* MgB₂H₈ (P4₂nm, No. 102), +1% biaxial strain in the (100) plane, other dimensions held: r2SCAN+D4 hole mass (harmonic mean over directions) 1.911 m_e, energy relative to the unstrained cell 0.102 meV/atom, mean in-plane stress, positive in tension 0.661 GPa
* HgZn₂Sn₃P₆ (P-4m2, No. 115), -3% biaxial strain in the (001) plane: HSE06 computed band gap 0.90 eV
* Fe8Co5Ni3 (P2/m), +0.8% biaxial strain in the (001) plane: MACE-MPA-0 (machine-learned potential) (remark: doubtful: it relaxed to a cell whose proportions differ from the given one's by over 8%) volume 11.8 Å³ per atom
* wurtzite ZnSe (P6₃mc, No. 186): LDA volume 21.7 Å³ per atom; vs measured: volume = 22.39 Å³/atom (diffraction)
* PtCuAl (Imm2, No. 44): WC density of states within about 0.2 eV of the Fermi level 0.295 states/eV per atom, mean Fermi velocity 9.186 10⁵ m/s
* anatase HfO₂ (I4₁/amd, No. 141): PBEsol computed smallest direct gap 4.645 eV; vs measured: HfO2 (phase not stated): smallest direct gap = 5.9 eV
* Ta₃WMo₄N₄ (P4mm, No. 99), -1.5% biaxial strain in the (001) plane: PBEsol volume 11.9 Å³ per atom
* hexagonal MoTe₂: HSE06@PBE computed band gap 1.13 eV; vs measured: band gap = 1.0 eV (2H, bulk, indirect)